Relaxed structures from a DFT study of Fe on Ga's site in Ga2O3 (R-3c)

They can include metastable forms and reference structures, such as a clean host or a free molecule. Learned potentials proposed many of the starting structures, and made any amorphous part.

A periodic cell (FeGa31O48, charge +1, net moment 2 μB), relaxed in HSE06 with forces of up to 0.14 eV/Å left:
80
Lattice="-4.9855 -8.6352 0 -9.971 0 0 -4.9855 -2.8784 -8.9624" pbc="T T T"
Ga -9.976 -8.658 -8.662
Ga -14.951 -8.633 -8.673
Ga -12.465 -4.3 -8.667
Ga -7.458 -4.312 -8.654
O -13.958 -10.082 -7.855
O -16.707 -8.773 -7.858
O -14.201 -7.033 -7.857
O -9.061 -10.151 -7.785
O -11.713 -8.766 -7.845
O -9.221 -7.081 -7.844
O -6.482 -5.76 -7.847
O -11.491 -5.742 -7.846
O -9.201 -4.448 -7.844
O -14.229 -4.318 -7.789
O -6.631 -2.77 -7.797
O -11.705 -2.736 -7.85
Ga -12.459 -7.188 -7.025
Ga -7.484 -7.196 -7.025
Ga -9.965 -2.885 -7.024
Fe -4.972 -2.881 -6.879
Ga -17.435 -10.07 -6.441
Ga -12.474 -10.069 -6.447
Ga -14.962 -5.768 -6.433
Ga -9.97 -5.759 -6.43
O -10.702 -10.252 -5.641
O -15.711 -10.207 -5.611
O -13.219 -8.509 -5.613
O -8.232 -8.516 -5.614
O -15.935 -7.199 -5.608
O -10.947 -7.205 -5.608
O -13.227 -5.884 -5.615
O -8.229 -5.885 -5.609
O -10.734 -4.191 -5.609
O -5.725 -4.157 -5.623
O -13.482 -2.876 -5.63
O -8.451 -2.874 -5.612
Ga -14.952 -8.638 -4.775
Ga -9.949 -8.625 -4.778
Ga -12.46 -4.34 -4.777
Ga -7.498 -4.311 -4.777
Ga -12.461 -7.209 -4.191
Ga -7.466 -7.192 -4.189
Ga -9.979 -2.873 -4.189
Ga -4.985 -2.888 -4.102
O -11.467 -8.654 -3.392
O -6.495 -8.636 -3.363
O -14.194 -7.326 -3.362
O -9.199 -7.329 -3.363
O -11.713 -5.637 -3.363
O -6.715 -5.611 -3.385
O -8.992 -4.307 -3.36
O -4.005 -4.333 -3.36
O -11.722 -3.011 -3.385
O -6.728 -3.002 -3.36
O -9.214 -1.311 -3.36
O -4.217 -1.312 -3.365
Ga -9.967 -5.76 -2.552
Ga -4.995 -5.77 -2.534
Ga -7.479 -1.428 -2.537
Ga -2.477 -1.445 -2.533
Ga -14.954 -8.637 -1.943
Ga -9.952 -8.642 -1.941
Ga -12.474 -4.332 -1.939
Ga -7.48 -4.305 -1.937
O -13.212 -8.759 -1.123
O -8.213 -8.768 -1.101
O -10.708 -7.075 -1.132
O -5.746 -7.07 -1.126
O -13.449 -5.78 -1.096
O -8.458 -5.746 -1.126
O -10.736 -4.464 -1.13
O -5.743 -4.451 -1.125
O -3.244 -2.757 -1.125
O -8.247 -2.732 -1.095
O -10.945 -1.446 -1.121
O -5.96 -1.44 -1.128
Ga -12.43 -7.205 -0.324
Ga -7.475 -7.18 -0.315
Ga -9.995 -2.898 -0.326
Ga -4.981 -2.882 -0.297

A periodic cell (FeGa31O48, charge +3), relaxed in DD-RSH-CAM with forces of up to 0.13 eV/Å left:
80
Lattice="-4.9855 -8.6352 0 -9.971 0 0 -4.9855 -2.8784 -8.9624" pbc="T T T"
Ga -10.109 -8.511 -8.752
Ga -14.976 -8.623 -8.684
Ga -7.475 -4.356 -8.665
Ga -12.473 -4.291 -8.709
O -14.019 -10.112 -7.914
O -16.767 -8.823 -7.857
O -11.819 -8.74 -7.941
O -14.219 -7.037 -7.874
O -11.509 -5.721 -7.872
O -9.233 -4.443 -7.865
O -9.25 -7.076 -7.848
O -6.491 -5.797 -7.846
O -14.259 -4.334 -7.803
O -11.824 -2.7 -7.819
O -6.659 -2.872 -7.749
O -9.582 -9.986 -7.232
Ga -12.469 -7.16 -7.044
Ga -7.51 -7.223 -7.033
Ga -10.016 -2.905 -7.029
Fe -5.07 -3.099 -6.873
Ga -12.595 -10.048 -6.607
Ga -14.974 -5.866 -6.433
Ga -9.953 -5.753 -6.448
Ga -17.406 -10.104 -6.319
O -10.456 -10.021 -6.107
O -15.683 -10.22 -5.589
O -13.203 -8.526 -5.644
O -8.191 -8.514 -5.592
O -15.925 -7.242 -5.597
O -10.934 -7.19 -5.631
O -13.227 -5.903 -5.633
O -8.214 -5.885 -5.618
O -10.715 -4.185 -5.626
O -5.714 -4.202 -5.597
O -13.509 -2.941 -5.575
O -8.427 -2.848 -5.643
Ga -14.917 -8.648 -4.752
Ga -12.416 -4.378 -4.778
Ga -7.504 -4.292 -4.798
Ga -9.875 -8.491 -4.719
Ga -12.442 -7.216 -4.224
Ga -7.405 -7.173 -4.195
Ga -9.965 -2.861 -4.19
Ga -4.849 -2.958 -3.994
O -6.652 -2.952 -3.459
O -11.428 -8.659 -3.449
O -14.162 -7.345 -3.36
O -9.149 -7.308 -3.36
O -11.69 -5.653 -3.376
O -6.692 -5.598 -3.374
O -8.957 -4.282 -3.38
O -11.707 -3.019 -3.381
O -9.183 -1.309 -3.356
O -4.195 -1.304 -3.397
O -6.462 -8.632 -3.343
O -3.952 -4.404 -3.308
Ga -9.951 -5.739 -2.575
Ga -7.443 -1.429 -2.583
Ga -4.983 -5.817 -2.549
Ga -2.439 -1.445 -2.532
Ga -9.922 -8.65 -1.959
Ga -7.487 -4.294 -1.966
Ga -14.937 -8.652 -1.941
Ga -12.479 -4.336 -1.929
O -10.665 -7.078 -1.167
O -8.481 -5.72 -1.171
O -5.748 -4.398 -1.164
O -5.973 -1.404 -1.153
O -8.199 -8.775 -1.122
O -13.225 -8.717 -1.077
O -5.738 -7.067 -1.09
O -10.75 -4.487 -1.133
O -3.255 -2.752 -1.132
O -8.245 -2.716 -1.124
O -10.934 -1.454 -1.118
O -13.477 -5.801 -1.04
Ga -12.34 -7.18 -0.415
Ga -7.522 -7.157 -0.429
Ga -10.006 -2.924 -0.357
Ga -4.996 -2.829 -0.301

A periodic cell (FeGa31O48, charge +3, net moment 4 μB), relaxed in DD-RSH-CAM with forces of up to 0.14 eV/Å left:
80
Lattice="-4.9855 -8.6352 0 -9.971 0 0 -4.9855 -2.8784 -8.9624" pbc="T T T"
Ga -10.13 -8.458 -8.821
Ga -14.994 -8.626 -8.681
Ga -12.469 -4.325 -8.723
Ga -7.501 -4.349 -8.687
O -14.097 -10.123 -7.912
O -11.812 -8.735 -7.938
O -9.255 -7.081 -7.854
O -11.492 -5.746 -7.874
O -14.177 -4.54 -7.898
O -9.247 -4.447 -7.872
O -16.792 -8.825 -7.838
O -14.226 -7.096 -7.849
O -6.509 -5.776 -7.838
O -6.774 -2.755 -7.829
O -11.859 -2.703 -7.81
O -9.589 -9.883 -7.172
Ga -12.472 -7.172 -7.042
Ga -7.516 -7.207 -7.031
Fe -5.088 -3.211 -7.004
Ga -10.061 -2.928 -7.032
Ga -12.711 -10.073 -6.629
Ga -14.956 -5.895 -6.428
Ga -9.964 -5.756 -6.448
Ga -17.37 -10.077 -6.275
O -10.395 -9.801 -6.158
O -15.662 -10.224 -5.572
O -13.19 -8.544 -5.642
O -8.17 -8.494 -5.559
O -15.913 -7.253 -5.584
O -10.924 -7.189 -5.609
O -13.209 -5.913 -5.615
O -8.224 -5.897 -5.623
O -5.732 -4.256 -5.581
O -10.731 -4.188 -5.633
O -13.508 -2.887 -5.559
O -8.445 -2.877 -5.636
Ga -12.423 -4.358 -4.773
Ga -7.488 -4.315 -4.803
Ga -14.898 -8.65 -4.739
Ga -9.841 -8.433 -4.654
Ga -12.427 -7.198 -4.212
Ga -7.382 -7.176 -4.189
Ga -9.95 -2.87 -4.181
Ga -4.846 -2.963 -3.996
O -6.642 -2.945 -3.487
O -11.425 -8.645 -3.422
O -14.146 -7.348 -3.365
O -11.677 -5.639 -3.362
O -6.687 -5.608 -3.362
O -8.95 -4.298 -3.387
O -11.695 -3.015 -3.371
O -9.175 -1.307 -3.354
O -4.205 -1.296 -3.399
O -6.448 -8.632 -3.333
O -9.127 -7.287 -3.329
O -3.938 -4.402 -3.318
Ga -4.968 -5.822 -2.576
Ga -9.943 -5.731 -2.552
Ga -7.435 -1.452 -2.592
Ga -2.441 -1.44 -2.533
Ga -7.493 -4.323 -1.973
Ga -14.932 -8.66 -1.94
Ga -9.94 -8.643 -1.935
Ga -12.46 -4.332 -1.924
O -10.688 -7.072 -1.161
O -8.469 -5.746 -1.152
O -5.745 -4.371 -1.196
O -8.222 -2.743 -1.179
O -8.22 -8.783 -1.14
O -13.239 -8.718 -1.06
O -5.722 -7.056 -1.096
O -10.736 -4.472 -1.116
O -3.261 -2.754 -1.139
O -10.944 -1.446 -1.107
O -5.981 -1.404 -1.146
O -13.475 -5.792 -1.044
Ga -12.355 -7.186 -0.393
Ga -7.498 -7.198 -0.403
Ga -9.966 -2.904 -0.329
Ga -4.995 -2.82 -0.303

A periodic cell (FeGa31O48, charge +1, net moment 6 μB), relaxed in DD-RSH-CAM with forces of up to 0.16 eV/Å left:
80
Lattice="-4.9855 -8.6352 0 -9.971 0 0 -4.9855 -2.8784 -8.9624" pbc="T T T"
Ga -12.312 -4.294 -8.766
Ga -14.956 -8.657 -8.673
Ga -9.979 -8.632 -8.679
Ga -7.457 -4.321 -8.653
O -9.22 -7.065 -7.851
O -14.221 -7.028 -7.855
O -11.472 -5.746 -7.861
O -14.095 -4.308 -7.912
O -11.681 -2.734 -7.852
O -13.975 -10.069 -7.834
O -8.98 -10.046 -7.848
O -16.685 -8.758 -7.837
O -11.714 -8.752 -7.839
O -6.458 -5.765 -7.817
O -9.199 -4.45 -7.842
O -6.738 -2.738 -7.844
Ga -12.468 -7.169 -7.038
Ga -7.508 -7.211 -7.016
Ga -9.959 -2.882 -7.009
Fe -5.033 -2.768 -6.94
Ga -17.432 -10.067 -6.421
Ga -12.508 -10.04 -6.424
Ga -9.972 -5.748 -6.429
Ga -15.052 -5.847 -6.345
O -13.267 -5.829 -5.685
O -15.708 -10.215 -5.595
O -10.766 -10.18 -5.572
O -13.245 -8.475 -5.602
O -8.254 -8.514 -5.598
O -15.975 -7.255 -5.566
O -10.975 -7.178 -5.607
O -8.232 -5.896 -5.607
O -10.731 -4.189 -5.604
O -5.737 -4.209 -5.613
O -13.443 -2.859 -5.584
O -8.456 -2.875 -5.598
Ga -9.984 -8.617 -4.77
Ga -12.47 -4.312 -4.785
Ga -7.483 -4.324 -4.776
Ga -14.961 -8.668 -4.745
Ga -12.47 -7.206 -4.193
Ga -7.484 -7.214 -4.17
Ga -9.973 -2.896 -4.19
Ga -4.973 -2.879 -4.141
O -11.485 -8.638 -3.367
O -14.198 -7.324 -3.365
O -9.218 -7.33 -3.359
O -11.722 -5.633 -3.389
O -6.724 -5.635 -3.364
O -8.993 -4.327 -3.36
O -4.004 -4.326 -3.364
O -11.701 -3.012 -3.35
O -6.718 -3.017 -3.372
O -9.219 -1.317 -3.358
O -4.227 -1.307 -3.353
O -6.494 -8.654 -3.332
Ga -7.48 -1.448 -2.579
Ga -9.981 -5.767 -2.546
Ga -4.989 -5.767 -2.531
Ga -2.494 -1.452 -2.525
Ga -9.951 -8.633 -1.951
Ga -12.472 -4.334 -1.969
Ga -7.473 -4.334 -1.955
Ga -14.949 -8.64 -1.933
O -13.2 -8.774 -1.116
O -8.214 -8.781 -1.119
O -10.725 -7.08 -1.124
O -5.739 -7.074 -1.115
O -13.444 -5.759 -1.128
O -8.46 -5.76 -1.112
O -10.738 -4.493 -1.143
O -5.732 -4.453 -1.132
O -8.221 -2.758 -1.125
O -3.214 -2.758 -1.115
O -10.888 -1.455 -1.051
O -5.925 -1.462 -1.148
Ga -9.966 -2.975 -0.353
Ga -12.463 -7.182 -0.291
Ga -7.478 -7.2 -0.293
Ga -4.941 -2.905 -0.299

A periodic cell (FeGa31O48, net moment 5 μB), relaxed in DD-RSH-CAM with forces of up to 0.29 eV/Å left:
80
Lattice="-4.9855 -8.6352 0 -9.971 0 0 -4.9855 -2.8784 -8.9624" pbc="T T T"
Ga -14.954 -8.636 -8.668
Ga -9.968 -8.627 -8.676
Ga -12.452 -4.323 -8.677
Ga -7.483 -4.323 -8.676
O -8.976 -10.056 -7.853
O -14.185 -4.468 -7.854
O -6.743 -2.747 -7.852
O -13.977 -10.073 -7.843
O -16.685 -8.761 -7.843
O -11.702 -8.767 -7.841
O -14.199 -7.07 -7.843
O -9.213 -7.061 -7.844
O -11.478 -5.761 -7.845
O -6.493 -5.755 -7.841
O -9.214 -4.448 -7.844
O -11.709 -2.747 -7.84
Ga -12.462 -7.197 -7.017
Ga -7.476 -7.199 -7.018
Ga -9.967 -2.879 -7.018
Fe -4.982 -2.881 -7.037
Ga -17.44 -10.072 -6.425
Ga -12.469 -10.07 -6.424
Ga -14.955 -5.766 -6.425
Ga -9.969 -5.757 -6.429
O -15.705 -10.21 -5.601
O -10.736 -10.203 -5.585
O -13.221 -8.504 -5.599
O -8.236 -8.509 -5.602
O -15.939 -7.2 -5.6
O -10.952 -7.196 -5.602
O -13.216 -5.889 -5.603
O -8.232 -5.893 -5.603
O -10.724 -4.19 -5.602
O -5.74 -4.203 -5.586
O -13.432 -2.872 -5.585
O -8.456 -2.881 -5.602
Ga -14.956 -8.637 -4.775
Ga -9.972 -8.634 -4.774
Ga -12.459 -4.319 -4.774
Ga -7.479 -4.323 -4.773
Ga -12.461 -7.196 -4.186
Ga -7.475 -7.197 -4.186
Ga -9.967 -2.879 -4.186
Ga -4.982 -2.88 -4.19
O -11.483 -8.634 -3.357
O -6.494 -8.638 -3.363
O -14.198 -7.326 -3.362
O -9.212 -7.324 -3.364
O -11.705 -5.624 -3.362
O -6.722 -5.629 -3.356
O -8.988 -4.32 -3.364
O -3.998 -4.32 -3.361
O -11.7 -3.008 -3.357
O -6.721 -3.011 -3.361
O -9.213 -1.306 -3.362
O -4.229 -1.305 -3.361
Ga -9.968 -5.759 -2.534
Ga -4.982 -5.758 -2.538
Ga -7.476 -1.442 -2.539
Ga -2.491 -1.44 -2.539
Ga -9.971 -8.637 -1.95
Ga -14.954 -8.636 -1.947
Ga -12.461 -4.316 -1.949
Ga -7.475 -4.321 -1.95
O -13.217 -8.767 -1.119
O -8.236 -8.77 -1.128
O -10.725 -7.069 -1.121
O -5.742 -7.07 -1.117
O -13.441 -5.754 -1.127
O -8.458 -5.759 -1.121
O -10.723 -4.452 -1.122
O -5.737 -4.453 -1.121
O -8.231 -2.755 -1.127
O -3.248 -2.75 -1.119
O -10.949 -1.441 -1.118
O -5.966 -1.441 -1.12
Ga -12.459 -7.191 -0.298
Ga -7.484 -7.2 -0.298
Ga -9.965 -2.886 -0.298
Ga -4.985 -2.88 -0.297

A periodic cell (FeGa31O48, charge -1, net moment 4 μB), relaxed in DD-RSH-CAM with forces of up to 0.13 eV/Å left:
80
Lattice="-4.9855 -8.6352 0 -9.971 0 0 -4.9855 -2.8784 -8.9624" pbc="T T T"
Ga -14.951 -8.632 -8.666
Ga -9.959 -8.628 -8.666
Ga -12.453 -4.33 -8.671
Ga -7.49 -4.311 -8.663
O -8.898 -9.971 -7.887
O -14.16 -4.55 -7.883
O -6.848 -2.717 -7.892
O -14.006 -10.061 -7.837
O -11.696 -8.758 -7.843
O -16.66 -8.74 -7.84
O -14.196 -7.087 -7.838
O -9.206 -7.048 -7.842
O -11.474 -5.771 -7.843
O -6.499 -5.748 -7.84
O -9.229 -4.447 -7.843
O -11.707 -2.755 -7.843
Fe -4.966 -2.896 -7.067
Ga -12.468 -7.205 -7.016
Ga -7.467 -7.197 -7.015
Ga -9.974 -2.871 -7.015
Ga -17.472 -10.079 -6.436
Ga -12.448 -10.094 -6.442
Ga -9.97 -5.757 -6.431
Ga -14.952 -5.739 -6.426
O -15.715 -10.208 -5.599
O -10.749 -10.183 -5.56
O -13.215 -8.515 -5.6
O -8.235 -8.498 -5.595
O -15.936 -7.196 -5.596
O -10.951 -7.194 -5.599
O -13.209 -5.894 -5.598
O -8.238 -5.896 -5.599
O -10.722 -4.193 -5.598
O -8.466 -2.883 -5.595
O -5.765 -4.249 -5.531
O -13.383 -2.864 -5.535
Ga -14.955 -8.638 -4.785
Ga -9.976 -8.639 -4.772
Ga -12.455 -4.317 -4.768
Ga -7.484 -4.329 -4.768
Ga -12.462 -7.197 -4.189
Ga -7.477 -7.201 -4.186
Ga -9.966 -2.877 -4.188
Ga -4.981 -2.89 -4.242
O -6.494 -8.639 -3.364
O -14.196 -7.327 -3.366
O -9.218 -7.321 -3.366
O -11.698 -5.624 -3.368
O -8.989 -4.325 -3.366
O -3.997 -4.317 -3.356
O -6.717 -3.014 -3.357
O -9.213 -1.307 -3.362
O -4.237 -1.309 -3.361
O -11.49 -8.629 -3.345
O -6.73 -5.644 -3.332
O -11.684 -3.006 -3.334
Ga -9.968 -5.759 -2.531
Ga -4.975 -5.756 -2.536
Ga -7.476 -1.452 -2.538
Ga -2.501 -1.437 -2.537
Ga -9.981 -8.638 -1.956
Ga -12.457 -4.306 -1.952
Ga -7.468 -4.328 -1.95
Ga -14.954 -8.637 -1.945
O -8.251 -8.769 -1.154
O -13.431 -5.74 -1.152
O -13.217 -8.772 -1.121
O -10.733 -7.066 -1.126
O -5.733 -7.069 -1.12
O -8.457 -5.765 -1.12
O -5.734 -4.452 -1.118
O -10.718 -4.447 -1.124
O -8.226 -2.767 -1.146
O -3.248 -2.746 -1.115
O -10.952 -1.436 -1.118
O -5.967 -1.444 -1.119
Ga -12.469 -7.178 -0.291
Ga -7.485 -7.213 -0.293
Ga -9.955 -2.881 -0.292
Ga -4.983 -2.881 -0.296

A periodic cell (FeGa31O48, charge +3, net moment 4 μB), relaxed in DD-RSH-CAM with forces of up to 0.16 eV/Å left:
80
Lattice="-4.9855 -8.6352 0 -9.971 0 0 -4.9855 -2.8784 -8.9624" pbc="T T T"
Ga -9.992 -8.667 -8.66
Ga -14.973 -8.623 -8.701
Ga -7.485 -4.466 -8.732
Ga -12.279 -4.277 -8.728
O -13.898 -10.02 -7.889
O -9.2 -7.098 -7.873
O -14.213 -7.024 -7.867
O -11.45 -5.761 -7.864
O -14.068 -4.337 -7.941
O -6.628 -2.902 -7.906
O -8.95 -10.076 -7.843
O -16.663 -8.798 -7.823
O -11.723 -8.766 -7.818
O -6.463 -5.809 -7.822
O -9.186 -4.474 -7.845
O -11.595 -2.801 -7.732
Ga -9.807 -2.829 -7.095
Ga -7.487 -7.252 -7.009
Ga -12.484 -7.134 -7.032
Fe -4.911 -2.788 -6.852
Ga -9.923 -5.877 -6.513
Ga -17.353 -10.081 -6.396
Ga -12.486 -9.894 -6.356
Ga -15.077 -5.85 -6.34
O -13.292 -5.809 -5.704
O -8.376 -2.842 -5.745
O -15.634 -10.242 -5.554
O -10.759 -10.174 -5.594
O -8.229 -8.533 -5.601
O -13.267 -8.412 -5.563
O -15.982 -7.253 -5.554
O -10.974 -7.197 -5.608
O -8.235 -5.903 -5.625
O -10.794 -4.315 -5.597
O -5.737 -4.2 -5.614
O -13.412 -2.851 -5.554
Ga -9.959 -8.614 -4.762
Ga -7.51 -4.303 -4.817
Ga -14.973 -8.618 -4.701
Ga -12.599 -4.346 -4.7
Ga -12.463 -7.223 -4.156
Ga -7.494 -7.194 -4.172
Ga -5.026 -2.864 -4.098
Ga -10.018 -2.767 -4.093
O -9.082 -4.288 -3.512
O -9.23 -7.317 -3.366
O -11.749 -5.62 -3.395
O -6.747 -5.616 -3.36
O -6.764 -3.01 -3.387
O -4.252 -1.301 -3.36
O -11.489 -8.643 -3.349
O -6.499 -8.639 -3.323
O -14.209 -7.307 -3.328
O -4.042 -4.306 -3.341
O -11.736 -3.002 -3.349
O -9.205 -1.268 -3.324
Ga -9.987 -5.739 -2.582
Ga -2.528 -1.419 -2.554
Ga -5.003 -5.761 -2.52
Ga -7.477 -1.441 -2.53
Ga -9.975 -8.617 -1.951
Ga -7.454 -4.315 -1.977
Ga -14.952 -8.637 -1.895
Ga -12.476 -4.336 -1.937
O -8.492 -5.712 -1.186
O -10.738 -4.476 -1.158
O -8.216 -2.766 -1.163
O -13.195 -8.768 -1.064
O -8.232 -8.777 -1.117
O -10.735 -7.074 -1.107
O -13.465 -5.761 -1.127
O -5.747 -4.481 -1.128
O -3.249 -2.766 -1.138
O -5.928 -1.463 -1.143
O -5.777 -7.111 -1.044
O -10.903 -1.463 -1.05
Ga -7.558 -7.139 -0.387
Ga -9.931 -2.96 -0.352
Ga -12.473 -7.158 -0.298
Ga -4.975 -2.932 -0.328

A periodic cell (FeGa31O48, charge +1, net moment 2 μB), relaxed in DD-RSH-CAM with forces of up to 0.11 eV/Å left:
80
Lattice="-4.9855 -8.6352 0 -9.971 0 0 -4.9855 -2.8784 -8.9624" pbc="T T T"
Ga -9.977 -8.656 -8.665
Ga -14.952 -8.634 -8.678
Ga -12.462 -4.298 -8.674
Ga -7.46 -4.313 -8.661
O -13.959 -10.083 -7.857
O -16.705 -8.771 -7.858
O -14.202 -7.032 -7.857
O -11.705 -2.735 -7.85
O -9.053 -10.136 -7.785
O -11.715 -8.765 -7.846
O -9.221 -7.077 -7.845
O -6.482 -5.758 -7.847
O -11.491 -5.742 -7.847
O -9.202 -4.447 -7.845
O -14.226 -4.32 -7.778
O -6.638 -2.766 -7.799
Ga -12.459 -7.187 -7.021
Ga -7.485 -7.195 -7.021
Ga -9.965 -2.885 -7.02
Fe -4.971 -2.882 -6.872
Ga -12.478 -10.07 -6.455
Ga -17.435 -10.066 -6.448
Ga -14.963 -5.773 -6.434
Ga -9.97 -5.759 -6.435
O -10.7 -10.256 -5.645
O -15.711 -10.208 -5.611
O -13.218 -8.51 -5.614
O -8.23 -8.514 -5.612
O -15.936 -7.2 -5.607
O -10.947 -7.206 -5.608
O -13.226 -5.885 -5.613
O -8.23 -5.886 -5.608
O -10.733 -4.191 -5.61
O -5.726 -4.161 -5.62
O -13.481 -2.873 -5.63
O -8.453 -2.875 -5.611
Ga -14.952 -8.639 -4.771
Ga -9.946 -8.622 -4.773
Ga -12.457 -4.342 -4.772
Ga -7.499 -4.313 -4.772
Ga -12.461 -7.21 -4.195
Ga -7.465 -7.193 -4.192
Ga -9.978 -2.874 -4.193
Ga -4.984 -2.89 -4.103
O -11.466 -8.654 -3.393
O -6.493 -8.637 -3.362
O -14.194 -7.327 -3.363
O -9.2 -7.329 -3.363
O -11.713 -5.637 -3.364
O -6.716 -5.612 -3.383
O -8.991 -4.308 -3.36
O -4.003 -4.333 -3.359
O -11.722 -3.012 -3.384
O -6.727 -3.003 -3.359
O -9.214 -1.311 -3.36
O -4.219 -1.313 -3.366
Ga -9.967 -5.761 -2.548
Ga -4.995 -5.771 -2.53
Ga -7.479 -1.427 -2.534
Ga -2.477 -1.445 -2.531
Ga -14.954 -8.638 -1.946
Ga -9.953 -8.642 -1.945
Ga -12.474 -4.333 -1.943
Ga -7.48 -4.306 -1.94
O -13.21 -8.76 -1.124
O -8.213 -8.768 -1.103
O -10.71 -7.074 -1.133
O -5.745 -7.069 -1.127
O -13.449 -5.779 -1.098
O -8.46 -5.747 -1.125
O -10.736 -4.465 -1.131
O -5.743 -4.451 -1.125
O -3.244 -2.757 -1.126
O -8.249 -2.731 -1.094
O -10.946 -1.448 -1.119
O -5.961 -1.44 -1.129
Ga -12.432 -7.204 -0.319
Ga -7.474 -7.18 -0.313
Ga -9.997 -2.902 -0.324
Ga -4.981 -2.882 -0.294

A periodic cell (FeGa31O48, charge +1, net moment 4 μB), relaxed in DD-RSH-CAM with forces of up to 0.10 eV/Å left:
80
Lattice="-4.9855 -8.6352 0 -9.971 0 0 -4.9855 -2.8784 -8.9624" pbc="T T T"
Ga -12.319 -4.293 -8.767
Ga -14.953 -8.661 -8.674
Ga -9.98 -8.628 -8.685
Ga -7.455 -4.325 -8.657
O -9.217 -7.065 -7.85
O -14.22 -7.031 -7.857
O -11.471 -5.745 -7.86
O -14.084 -4.32 -7.88
O -11.679 -2.735 -7.853
O -13.975 -10.071 -7.832
O -8.981 -10.041 -7.848
O -16.684 -8.757 -7.839
O -11.714 -8.751 -7.84
O -6.457 -5.764 -7.821
O -9.197 -4.449 -7.843
O -6.735 -2.738 -7.846
Ga -12.466 -7.169 -7.039
Ga -7.506 -7.211 -7.014
Ga -9.96 -2.885 -7.01
Fe -5.031 -2.767 -6.935
Ga -17.43 -10.066 -6.423
Ga -12.509 -10.04 -6.424
Ga -15.052 -5.842 -6.356
Ga -9.97 -5.75 -6.43
O -13.267 -5.83 -5.684
O -15.711 -10.211 -5.593
O -10.768 -10.181 -5.57
O -13.245 -8.477 -5.602
O -8.251 -8.514 -5.599
O -15.972 -7.251 -5.568
O -10.974 -7.18 -5.608
O -8.234 -5.893 -5.607
O -10.733 -4.189 -5.606
O -5.742 -4.204 -5.613
O -13.447 -2.859 -5.586
O -8.458 -2.875 -5.596
Ga -9.983 -8.618 -4.77
Ga -12.467 -4.315 -4.786
Ga -7.485 -4.324 -4.772
Ga -14.961 -8.663 -4.741
Ga -12.469 -7.205 -4.196
Ga -7.484 -7.212 -4.173
Ga -9.976 -2.892 -4.19
Ga -4.975 -2.882 -4.142
O -11.485 -8.637 -3.369
O -14.197 -7.325 -3.367
O -9.217 -7.328 -3.361
O -11.722 -5.634 -3.392
O -6.724 -5.635 -3.362
O -8.994 -4.325 -3.359
O -4.007 -4.328 -3.364
O -11.703 -3.008 -3.351
O -6.719 -3.016 -3.368
O -9.217 -1.318 -3.356
O -4.23 -1.31 -3.353
O -6.496 -8.653 -3.33
Ga -7.477 -1.444 -2.579
Ga -9.981 -5.767 -2.545
Ga -4.99 -5.772 -2.533
Ga -2.498 -1.449 -2.529
Ga -9.951 -8.633 -1.952
Ga -12.476 -4.334 -1.975
Ga -7.474 -4.332 -1.951
Ga -14.947 -8.643 -1.931
O -13.2 -8.772 -1.115
O -8.212 -8.78 -1.121
O -10.722 -7.081 -1.125
O -5.738 -7.075 -1.118
O -13.442 -5.761 -1.131
O -8.459 -5.761 -1.112
O -10.742 -4.495 -1.149
O -5.732 -4.453 -1.127
O -8.225 -2.759 -1.118
O -3.214 -2.759 -1.117
O -5.926 -1.462 -1.148
O -10.882 -1.455 -1.044
Ga -9.972 -2.983 -0.36
Ga -12.46 -7.181 -0.291
Ga -7.473 -7.201 -0.293
Ga -4.941 -2.902 -0.295

A periodic cell (FeGa31O48, charge +3, net moment 8 μB), relaxed in HSE06:
80
Lattice="-4.9855 -8.6352 0 -9.971 0 0 -4.9855 -2.8784 -8.9624" pbc="T T T"
Ga -9.988 -8.663 -8.656
Ga -14.969 -8.621 -8.698
Ga -7.49 -4.449 -8.712
Ga -12.299 -4.29 -8.708
O -13.905 -10.018 -7.89
O -9.2 -7.097 -7.865
O -14.21 -7.033 -7.868
O -11.45 -5.769 -7.862
O -14.081 -4.347 -7.932
O -6.653 -2.89 -7.891
O -8.947 -10.076 -7.847
O -16.661 -8.799 -7.826
O -11.719 -8.77 -7.823
O -6.463 -5.807 -7.829
O -9.195 -4.473 -7.839
O -11.604 -2.808 -7.719
Ga -9.812 -2.83 -7.099
Ga -7.484 -7.252 -7.015
Ga -12.481 -7.145 -7.038
Fe -4.901 -2.791 -6.864
Ga -9.93 -5.858 -6.494
Ga -17.358 -10.082 -6.391
Ga -12.471 -9.905 -6.366
Ga -15.068 -5.837 -6.362
O -8.366 -2.851 -5.753
O -13.284 -5.804 -5.716
O -15.632 -10.241 -5.559
O -10.757 -10.175 -5.584
O -8.229 -8.533 -5.6
O -13.264 -8.42 -5.568
O -15.975 -7.246 -5.563
O -10.977 -7.197 -5.605
O -8.232 -5.903 -5.622
O -10.782 -4.3 -5.582
O -5.738 -4.198 -5.618
O -13.405 -2.85 -5.553
Ga -9.96 -8.614 -4.769
Ga -7.509 -4.311 -4.827
Ga -14.971 -8.618 -4.712
Ga -12.578 -4.343 -4.713
Ga -12.461 -7.225 -4.156
Ga -7.493 -7.194 -4.171
Ga -5.027 -2.864 -4.105
Ga -10.025 -2.772 -4.097
O -9.085 -4.296 -3.523
O -9.231 -7.318 -3.367
O -11.744 -5.623 -3.396
O -6.746 -5.618 -3.36
O -4.042 -4.308 -3.35
O -6.767 -3.015 -3.386
O -4.254 -1.301 -3.358
O -11.493 -8.642 -3.343
O -6.501 -8.638 -3.325
O -14.206 -7.307 -3.332
O -11.735 -2.995 -3.341
O -9.204 -1.273 -3.323
Ga -9.988 -5.743 -2.584
Ga -2.531 -1.418 -2.555
Ga -5.004 -5.759 -2.531
Ga -7.475 -1.444 -2.531
Ga -7.451 -4.314 -1.971
Ga -14.955 -8.633 -1.897
Ga -9.977 -8.62 -1.945
Ga -12.479 -4.331 -1.932
O -8.489 -5.714 -1.187
O -10.739 -4.473 -1.161
O -8.222 -2.767 -1.159
O -13.204 -8.771 -1.057
O -8.235 -8.776 -1.117
O -10.738 -7.076 -1.105
O -13.461 -5.759 -1.127
O -5.744 -4.478 -1.129
O -3.249 -2.762 -1.131
O -5.938 -1.461 -1.135
O -5.771 -7.107 -1.048
O -10.902 -1.45 -1.042
Ga -7.551 -7.147 -0.383
Ga -12.472 -7.157 -0.301
Ga -9.934 -2.955 -0.348
Ga -4.978 -2.926 -0.329
